Calculated properties

With evGW0@r2SCAN, we obtain for AgGaS2 (silver thiogallate) [C2/m] a calculated band gap of 1.84 eV. Experimentally, AgGaS2 (chalcopyrite, I-42d) has a band gap of 2.73 eV (300 K).
Calculations on RbAsS2 [Cc] (+1% (010) biaxial strain) with DFT (PBEsol) yield a calculated band gap of 1.93 eV.
Calculations on MgLaZnIn2 [I4mm] with hybrid DFT (HSE06) yield a calculated band gap of 0.00 eV.
Calculations on ZrPtPdZn [Imm2] with hybrid DFT (HSE06) yield a calculated band gap of 0.00 eV.
With HSE06+D3(BJ), we obtain for 3R-molybdenum diselenide (+2.4% (0001) biaxial strain) a calculated band gap of 1.00 eV. Experiment gives MoSe2 (R3m) an optical gap of 1.54 eV (nanostructure, 1 layer, photoluminescence).
With hybrid DFT (HSE06), we obtain for IrGa [P63/mmc] a calculated band gap of 0.00 eV.
With BEEF-vdW, we obtain for NbAl3 (niobium trialuminide) [P4/mmm] a calculated band gap of 0.00 eV. In experiments on NbAl3 (phase not stated), the band gap is 0 eV (metallic, no gap).
Calculations on NbRu2In [Fm-3m] (at the lattice parameters of HfRu2In) with hybrid DFT (HSE06) (remark: doubtful) yield a calculated band gap of 0.37 eV.
Calculations on CaZn2PBr3 [Pm] with DD-RSH-CAM yield a calculated band gap of 3.68 eV.
Calculations on ordered ZnIn1.5Al0.5O4 [R-3m] with PBE0 yield a calculated band gap of 4.04 eV.
With HSEsol, we obtain for BaAg2InSn [Imm2] a calculated band gap of 0.00 eV.
Calculations on ordered In0.2Ga0.8As [I-4m2] with evGW@r2SCAN yield a calculated band gap of 1.26 eV. In the lab, In0.2Ga0.8As (alloy, F-43m) shows a band gap of 1.13 eV (film, 300 K, direct; epitaxial single crystal on (100) GaAs, n = 1e17-1e18 cm-3, electroreflectance).
With OFR2, we obtain for HfTi2B6 [P6/mmm] a calculated band gap of 0.00 eV.
With DFT-LDA, we obtain for TiAl7 [Fm-3m] a calculated band gap of 0.00 eV.
Calculations on TiMo2 [Cmmm] with mBEEF yield a calculated band gap of 0.00 eV.
Calculations on CaCu4P2 [R-3m] with hybrid DFT (HSE06) yield a calculated band gap of 0.00 eV.
Calculations on BaLaO2Cl [P4mm] with DFT (r2SCAN) yield a calculated band gap of 3.66 eV.
With B3PW91, we obtain for Ga2Se2Te [I41md] (+1% [001] uniaxial strain) a calculated band gap of 2.90 eV.
Calculations on MgLa2SiO6 [C2/m] (at the lattice parameters of MgLa2TiO6) with hybrid DFT (HSE06) yield a calculated band gap of 5.20 eV.
Calculations on Ag2AlBTe3Se [P1] with DFT (PBEsol) yield a calculated band gap of 1.07 eV.
With hybrid DFT (HSE06), we obtain for GaAl2As2Sb [Imm2] ((010) biaxial strain, ε_∥ = +3.6%, ε_⊥ = 0) a calculated band gap of 1.33 eV.
With DFT (r2SCAN), we obtain for β-molybdenum disilicide (-2.4% (10-10) biaxial strain) (remark: doubtful: the gap is so narrow that the bands may be crossed or inverted) a calculated band gap of 0.06 eV.
Calculations on ordered In0.75Al0.25P0.75As0.25 [Amm2] with hybrid DFT (HSE06) yield a calculated band gap of 1.58 eV.
Calculations on MgZn2Sc2O6 [R3m] with DFT (r2SCAN) yield a calculated band gap of 3.02 eV.
Calculations on In4PSb3 [R3m] (-4.5% biaxial strain in the (0001) plane, other dimensions held) with hybrid DFT (HSE06) yield a calculated band gap of 0.00 eV.
Calculations on RaSr2Se3 [P-3m1] (+1% (11-20) biaxial strain) with DFT (PBEsol) yield a calculated band gap of 1.98 eV.
With PBEsol+D3(BJ), we obtain for ordered Mg0.4Cd0.6Se0.6Te0.4 [R3m] (-3.6% [0001] uniaxial strain, lateral dimensions fixed) a calculated band gap of 0.54 eV.
Calculations on FrYSe2 [R-3m] (-0.8% [11-20] uniaxial strain) with ωB97X yield a calculated band gap of 7.04 eV.
With hybrid DFT (HSE06), we obtain for ZrCo2Sb2 [I4/mmm] a calculated band gap of 0.00 eV.
With hybrid DFT (HSE06), we obtain for HgZnCdSe3 [Cc] (+2% [010] uniaxial strain, lateral dimensions fixed) a calculated band gap of 1.03 eV.
With hybrid DFT (HSE06), we obtain for Ta5Pb [Cmmm] a calculated band gap of 0.00 eV.
With AM05, we obtain for InGa2P3 [I-4m2] (+1.5% (001) biaxial strain) a calculated band gap of 1.10 eV.